Within TPSS, CaZrSb2 in R-3m is found to have a density of states within about 0.2 eV of the Fermi energy of 0.242 states/eV per atom and a mean Fermi velocity ⟨vF⟩ of 6.038 10⁵ m/s.
NbHfO4 in P-4m2 was studied in PW91, where its density of states within about 0.2 eV of the Fermi energy equals 0.661 states/eV per atom.
Within DFT (PBEsol), GeTiCSn in P3m1 is found to have a density of states within about 0.2 eV of the Fermi energy of 0.690 states/eV per atom and a mean Fermi velocity ⟨vF⟩ of 2.755 10⁵ m/s.
Al5Zn2Cu3 in Cm (+2.4% strain along [001], no Poisson relaxation) was studied in DFT-LDA, where its density of states within about 0.2 eV of the Fermi energy equals 0.272 states/eV per atom, its ΔE vs. the undeformed cell equals 4.253 meV per atom and its tension-positive uniaxial stress equals 3.753 GPa.
Within LDA (VWN), SnVSe4 in P-3m1 is found to have a density of states within about 0.2 eV of the Fermi energy of 0.461 states/eV per atom, a near-EF spin polarization of 63.08 % and a largest local spin magnetic moment μ_spin of 1.176 Bohr magnetons.
Within DFT (PBEsol), SMoO6 in P4/mmm (remark: doubtful) is found to have a density of states within about 0.2 eV of the Fermi energy of 0.182 states/eV per atom.
Within DFT-LDA, Pt3PdGe2Si2 in Pm ((001)-plane biaxial strain: -2.4%) is found to have a density of states within about 0.2 eV of the Fermi energy of 0.289 states/eV per atom.
A sheet of Ge2MoCrS6 was studied in DFT (PBE) (remark: not the ground state), where its density of states within about 0.2 eV of the Fermi energy equals 0.373 states/eV per atom, its near-EF spin polarization equals 24.14 % and its largest local spin magnetic moment μ_spin equals 2.892 Bohr magnetons.
Within DFT (PBE), MnNaSb in P4/nmm (remark: not the ground state) is found to have a density of states within about 0.2 eV of the Fermi energy of 0.625 states/eV per atom, a near-EF spin polarization of -25.56 % and a largest local spin magnetic moment μ_spin of 3.698 Bohr magnetons. In experiments on it, the ordered moment is 4.08 μB (powder, for Mn, 24 K, neutron diffraction).
Within DFT (PBEsol), PdCo2 in P-3m1 ((0001)-plane biaxial strain: -2%) is found to have a density of states within about 0.2 eV of the Fermi energy of 0.800 states/eV per atom, a mean Fermi velocity ⟨vF⟩ of 4.034 10⁵ m/s, a near-EF spin polarization of -55.78 %, a largest local spin magnetic moment μ_spin of 1.725 Bohr magnetons, a ΔE vs. the undeformed cell of 14.61 meV per atom and a mean in-plane stress σ∥ (positive = tensile) of -10.16 GPa.
Cu2ZnCl6 in C2/m was studied in optB88-vdW, where its density of states within about 0.2 eV of the Fermi energy equals 0.877 states/eV per atom, its near-EF spin polarization equals -91.60 % and its largest local spin magnetic moment μ_spin equals 0.465 Bohr magnetons.
In2AgAu6Pd in P3m1 was studied in r2SCAN meta-GGA (remark: doubtful), where its density of states within about 0.2 eV of the Fermi energy equals 0.324 states/eV per atom.
Within DFT (PBE), Ru2CaSrO6 in I-42m is found to have a density of states within about 0.2 eV of the Fermi energy of 0.461 states/eV per atom, a near-EF spin polarization of -45.57 % and a largest local spin magnetic moment μ_spin of 1.333 Bohr magnetons.
Within DFT (PBE), palladium ditelluride in P-3m1 ((0001) biaxial strain, ε∥ = +1.6%, ε⊥ = 0) is found to have a density of states within about 0.2 eV of the Fermi energy of 0.486 states/eV per atom, a mean Fermi velocity ⟨vF⟩ of 6.272 10⁵ m/s, a ΔE vs. the undeformed cell of 5.786 meV per atom and a mean in-plane stress σ∥ (positive = tensile) of 2.194 GPa.
Within DFT (PBEsol), SnGaMn6C2 in P4/mmm is found to have a density of states within about 0.2 eV of the Fermi energy of 0.768 states/eV per atom, a near-EF spin polarization of -42.01 % and a largest local spin magnetic moment μ_spin of 1.229 Bohr magnetons.
Within DFT (PBE), cupric oxide in P42/mmc is found to have a density of states within about 0.2 eV of the Fermi energy of 0.565 states/eV per atom and a mean Fermi velocity ⟨vF⟩ of 2.909 10⁵ m/s.
MnZnTe2 in P-3m1 was studied in WC (remark: not the ground state), where its density of states within about 0.2 eV of the Fermi energy equals 0.554 states/eV per atom, its mean Fermi velocity ⟨vF⟩ equals 4.216 10⁵ m/s, its near-EF spin polarization equals 0.93 % and its largest local spin magnetic moment μ_spin equals 3.866 Bohr magnetons.
HgCsBr3 in Pm-3m was studied in DFT (PBEsol) (remark: doubtful), where its density of states within about 0.2 eV of the Fermi energy equals 0.149 states/eV per atom.
ilmenite-type MnSnO3 in R-3 was studied in WC (remark: not the ground state; doubtful), where its density of states within about 0.2 eV of the Fermi energy equals 0.038 states/eV per atom and its near-EF spin polarization equals 86.89 %.
MoNb4N5 in R-3m (under 10 GPa) was studied in PW91 (remark: doubtful), where its density of states within about 0.2 eV of the Fermi energy equals 0.476 states/eV per atom.
Rb2WCl3I3 in R3m was studied in DFT (PBEsol), where its density of states within about 0.2 eV of the Fermi energy equals 1.139 states/eV per atom.
PdIrGe in P63/mmc (at 4 GPa) was studied in DFT (PBE), where its density of states within about 0.2 eV of the Fermi energy equals 0.524 states/eV per atom.
Sc3V3Tl2C2 in P-4m2 (-1% biaxial strain in the (110) plane) was studied in DFT-LDA, where its density of states within about 0.2 eV of the Fermi energy equals 0.618 states/eV per atom, its near-EF spin polarization equals -19.15 % and its largest local spin magnetic moment μ_spin equals 1.122 Bohr magnetons.
Within DFT (PBEsol), SnCa2PCl3 in P4/mmm (remark: doubtful: the k-mesh, or the interpolation on it, may be too coarse) is found to have a density of states within about 0.2 eV of the Fermi energy of 0.129 states/eV per atom.